{"compound": "CsZnBr3", "space_group": "C2/m", "method": "HSE06", "lattice constant a [angstrom]": 12.75, "unit cell dimension b [angstrom]": 10.29, "c lattice constant [angstrom]": 5.887, "ρ_calc [g cm⁻³]": 3.769, "average nearest-neighbor distance ⟨d_NN⟩ [angstrom]": 2.673, "β (conventional cell) [deg]": 91.75}
{"compound": "Hf2CrSi2", "space_group": "P4/mbm", "method": "PBEsol", "lattice constant a [angstrom]": 6.416, "c lattice constant [angstrom]": 3.802, "ρ_calc [g cm⁻³]": 9.869, "average nearest-neighbor distance ⟨d_NN⟩ [angstrom]": 2.497, "mean interatomic distance between hafnium and its 15 nearest neighbouring atoms [angstrom]": 2.993}
{"compound": "Rb2Si2Se5", "space_group": "C2/c", "method": "PBEsol", "lattice constant a [angstrom]": 16.12, "unit cell dimension b [angstrom]": 15.92, "c lattice constant [angstrom]": 9.271, "β (conventional cell) [deg]": 101.7}
{"compound": "BaTa6O16", "space_group": "Amm2", "system": "Ru dopant on a Ta site (Ru_Ta) (site 4 of 4), 8.33% Ru substitution", "method": "r2SCAN", "lattice constant a [angstrom]": 3.876, "unit cell dimension b [angstrom]": 10.23, "c lattice constant [angstrom]": 15.13, "average of the 6 shortest interatomic distances from the doping site [angstrom]": 1.957, "relative change in volume per atom [%]": -0.640}
{"compound": "Y2Sc3InN6", "space_group": "P3m1", "system": "O dopant on a N site (O_N) (site 2 of 6), 1-in-18 replacement", "method": "r2SCAN", "lattice constant a [angstrom]": 3.307, "c lattice constant [angstrom]": 16.07, "average of the 6 shortest interatomic distances from the doping site [angstrom]": 2.357, "relative change in volume per atom [%]": -0.232}
{"compound": "Na5Li3", "space_group": "Im-3m", "system": "Hf dopant on a Na site (Hf_Na) (next to 8 Na), 1-in-20 replacement", "method": "r2SCAN", "lattice constant a [angstrom]": 7.844, "average of the 8 shortest interatomic distances from the doping site [angstrom]": 3.384, "relative change in volume per atom [%]": -4.242}
{"compound": "KCO", "space_group": "I4/mmm", "method": "HSE06", "lattice constant a [angstrom]": 3.957, "c lattice constant [angstrom]": 12.82, "ρ_calc [g cm⁻³]": 2.221, "average nearest-neighbor distance ⟨d_NN⟩ [angstrom]": 1.727, "mean interatomic distance between potassium and its 9 nearest neighbouring atoms [angstrom]": 2.897}
{"compound": "ScNbCo2Sb2", "space_group": "Pmn21", "method": "r2SCAN", "lattice constant a [angstrom]": 4.230, "unit cell dimension b [angstrom]": 8.452, "c lattice constant [angstrom]": 5.980}
{"compound": "In5Ga3N8", "space_group": "Pm", "system": "Zn substituting for In (site 3 of 5), 1 in 10", "method": "r2SCAN", "lattice constant a [angstrom]": 5.897, "unit cell dimension b [angstrom]": 3.368, "c lattice constant [angstrom]": 11.04, "average of the 4 shortest interatomic distances from the doping site [angstrom]": 2.066, "relative change in volume per atom [%]": -1.484}
{"compound": "Fe2MnGeN", "space_group": "I4/mcm", "method": "PBEsol", "remark": "not the ground state", "lattice constant a [angstrom]": 5.144, "c lattice constant [angstrom]": 7.583, "ρ_calc [g cm⁻³]": 8.383, "average nearest-neighbor distance ⟨d_NN⟩ [angstrom]": 1.970, "shortest interatomic distance d_min [angstrom]": 1.864}
{"compound": "antifluorite Mg2Ge", "system": "Cl dopant on a Ge site (Cl_Ge), 1-in-16 replacement", "method": "r2SCAN", "lattice constant a [angstrom]": 6.396, "average of the 8 shortest interatomic distances from the doping site [angstrom]": 3.090, "relative change in volume per atom [%]": 1.361}
{"compound": "In5As3S3", "space_group": "Pm", "method": "r2SCAN", "lattice constant a [angstrom]": 4.193, "unit cell dimension b [angstrom]": 12.53, "c lattice constant [angstrom]": 5.997}
{"compound": "Ir5Ge7", "space_group": "I4mm", "system": "Fe substituting for Ir (5-fold site), 1 in 15", "method": "r2SCAN", "lattice constant a [angstrom]": 8.004, "c lattice constant [angstrom]": 6.099, "average of the 5 shortest interatomic distances from the doping site [angstrom]": 2.322, "relative change in volume per atom [%]": -1.210}
{"compound": "Ag2O3", "space_group": "Fdd2", "method": "HSE06", "lattice constant a [angstrom]": 10.45, "unit cell dimension b [angstrom]": 12.76, "c lattice constant [angstrom]": 3.802, "ρ_calc [g cm⁻³]": 6.915, "average nearest-neighbor distance ⟨d_NN⟩ [angstrom]": 1.960, "mean interatomic distance between silver and its 4 nearest neighbouring atoms [angstrom]": 1.997, "measured": "a = 10.49, b = 12.869, c = 3.664 Å (diffraction, on the paper's own axes), density = 7.084 g/cm³"}
{"compound": "NbO", "space_group": "Pm-3m", "system": "Ce dopant on a Nb site (Ce_Nb), 1-in-12 replacement", "method": "PBEsol", "lattice constant a [angstrom]": 4.237, "average of the 4 shortest interatomic distances from the doping site [angstrom]": 2.246, "relative change in volume per atom [%]": 3.294}
{"compound": "Au3Cd5", "space_group": "C2/c", "method": "r2SCAN", "lattice constant a [angstrom]": 12.03, "unit cell dimension b [angstrom]": 10.77, "c lattice constant [angstrom]": 5.467}
{"compound": "Hf2CN", "space_group": "Pmm2", "system": "S dopant on a N site (S_N) (site 3 of 4), 1-in-8 replacement", "method": "r2SCAN", "lattice constant a [angstrom]": 4.615, "unit cell dimension b [angstrom]": 4.619, "c lattice constant [angstrom]": 9.235, "average of the 6 shortest interatomic distances from the doping site [angstrom]": 2.464, "relative change in volume per atom [%]": 2.888}
{"compound": "SiO2", "space_group": "P6_322", "system": "H dopant on an O site (H_O) (site 1 of 2), 1-in-24 replacement", "method": "HSE06", "lattice constant a [angstrom]": 5.093, "c lattice constant [angstrom]": 8.665, "average of the 2 shortest interatomic distances from the doping site [angstrom]": 1.781, "relative change in volume per atom [%]": 1.338}
{"compound": "HfTi3CrC5", "space_group": "R3m", "method": "r2SCAN", "lattice constant a [angstrom]": 3.075, "c lattice constant [angstrom]": 37.37}
{"compound": "La2Rh3Ni", "space_group": "R-3m", "system": "Ag dopant on a Rh site (Ag_Rh), 1-in-12 replacement", "method": "r2SCAN", "lattice constant a [angstrom]": 5.495, "c lattice constant [angstrom]": 12.57, "average of the 12 shortest interatomic distances from the doping site [angstrom]": 2.964, "relative change in volume per atom [%]": 1.168}
{"compound": "Ta2Al", "space_group": "I41/amd", "method": "r2SCAN", "lattice constant a [angstrom]": 3.972, "c lattice constant [angstrom]": 26.04, "ρ_calc [g cm⁻³]": 12.58, "average nearest-neighbor distance ⟨d_NN⟩ [angstrom]": 2.809, "shortest interatomic distance d_min [angstrom]": 2.809, "measured": "Ta2Al (P42/mnm): density = 12.774 g/cm³ (X-ray)"}
{"compound": "SrZn2InGa", "space_group": "Imm2", "method": "r2SCAN", "lattice constant a [angstrom]": 4.391, "unit cell dimension b [angstrom]": 4.392, "c lattice constant [angstrom]": 11.33, "ρ_calc [g cm⁻³]": 6.122, "average nearest-neighbor distance ⟨d_NN⟩ [angstrom]": 2.746, "shortest interatomic distance d_min [angstrom]": 2.499}
{"compound": "Ba4PtP", "system": "thin (001)-oriented layer, slab thickness of about 10 Å, surface indexed in the ordered cell", "method": "PBEsol", "lattice constant a [angstrom]": 9.139, "unit cell dimension b [angstrom]": 18.44, "average nearest-neighbor distance ⟨d_NN⟩ [angstrom]": 3.046, "thickness between the outermost atoms [angstrom]": 6.747}
{"compound": "Co2B", "space_group": "I4/mcm", "system": "Si substituting for Co, 25% Si", "method": "PBEsol", "lattice constant a [angstrom]": 5.115, "c lattice constant [angstrom]": 3.911, "average of the 15 shortest interatomic distances from the doping site [angstrom]": 2.457, "relative change in volume per atom [%]": 0.994}